According to PBEsol, Sr₂HfTiO₆ in Amm2, #38 (remark: without LO-TO splitting) has a highest phonon wavenumber at q = 0 (without LO–TO splitting) of 781 cm⁻¹.
At the PBE+D3(BJ) level, InGaPAs in P3m1, #156 (remark: without LO-TO splitting) shows a highest phonon wavenumber at q = 0 (without LO–TO splitting) of 346 cm⁻¹.
According to PET-MAD-S 1.6 (machine-learned potential), CaF2-type nickel disilicide (-1.5% isotropic strain within the (001) plane) (remark: without LO-TO splitting) has a highest phonon wavenumber at q = 0 (without LO–TO splitting) of 354 cm⁻¹.
At the MACE-MPA-0 (machine-learned potential) level, cubic perovskite barium hafnium sulfide (remark: without LO-TO splitting) shows a highest phonon wavenumber at q = 0 (without LO–TO splitting) of 299 cm⁻¹.
According to SevenNet-0 (machine-learned potential), Ti2NbVO8 in Pmmm (remark: without LO-TO splitting) has a highest phonon wavenumber at q = 0 (without LO–TO splitting) of 693 cm⁻¹.
At the PBE level, KNbS3 in R3m (remark: without LO-TO splitting) shows a highest phonon wavenumber at q = 0 (without LO–TO splitting) of 383 cm⁻¹.
At the PBEsol level, CdHgTe₂ in P3m1, #156 ((0001) plane strained biaxially by +2%, remaining dimensions unchanged) (remark: without LO-TO splitting) shows a highest phonon wavenumber at q = 0 (without LO–TO splitting) of 134 cm⁻¹.
At the MACE-MPA-0 (machine-learned potential) level, cubic Laves phase ZrW₂ (-3.6% isotropic strain within the (001) plane) (remark: without LO-TO splitting) shows a highest phonon wavenumber at q = 0 (without LO–TO splitting) of 211 cm⁻¹.
According to LDA, α-nickel(II) sulfide (remark: without LO-TO splitting) has a highest phonon wavenumber at q = 0 (without LO–TO splitting) of 311 cm⁻¹. In the lab, NiS (R3m) shows a highest zone-centre phonon of 370 cm⁻¹ (Raman).
According to PBEsol, GaAl2As3 in P3m1 (+0.8% uniaxial strain along [1-100]) (remark: without LO-TO splitting) has a highest phonon wavenumber at q = 0 (without LO–TO splitting) of 368 cm⁻¹.
According to r2SCAN, Sn₅C₃ in P-43m, #215 (remark: without LO-TO splitting) has a highest phonon wavenumber at q = 0 (without LO–TO splitting) of 480 cm⁻¹.
According to PBEsol, w-boron nitride ((11-20) plane strained biaxially by +1.6%, remaining dimensions unchanged) (remark: without LO-TO splitting) has a highest phonon wavenumber at q = 0 (without LO–TO splitting) of 1094 cm⁻¹. When unstrained BN (hexagonal, AA' stacking, P63/mmc) is measured, the highest zone-centre phonon is 1367 cm⁻¹ (infrared spectroscopy).